Crystal; Symmetry; System; experiment; Theory; Remark; Result
CH4N2Se; P-421m; +3% biaxial strain parallel to (001); -; r2SCAN+D3(BJ); doubtful: the result may have an error that comes from the set-up or the analysis; electron effective mass 2.08 m0
Ni2CoGe4; C2/m; constrained to the CoPt2Ge4 lattice; -; DFT (r2SCAN); -; "mean nearest-neighbour distance 2.443 Å; mean bond length between the Ni site and its 9 nearest neighbours 2.644 Å"
MnPdP; P-62m; spins 120° order; -; hybrid DFT (HSE06); -; calculated energy band gap 0.00 eV
SeO3; Cmcm; at 2 GPa; -; r2SCAN+D3(BJ); doubtful; direction-averaged hole mass m_h (harmonic mean) 2.488 m0
HfAuSi2; P4/nmm; -; -; HISS; -; mean atomic volume 16.6 Å3/atom
Sc2ZnGeO6; P-3m1; -; -; rev-vdW-DF2; -; mean atomic volume 12.1 Å3/atom
C2H6N10O2; P-1; -; volume 8.73 Å³/atom (153 K, diffraction); PET-OMat-S+D3(BJ) (machine-learned potential); -; mean atomic volume 9.1 Å3/atom
Mo2S3; P21/m; +0.75% biaxial strain parallel to (001); -; GFN1-xTB (tight binding); doubtful: it relaxed to a cell whose proportions differ from the given one's by over 8%; "density of electronic states g(E) within roughly 0.2 eV on either side of the Fermi level 0.276 states/eV per atom; strain-induced change in total energy 0.995 meV per atom; mean in-plane stress (negative in compression) 1.144 GPa"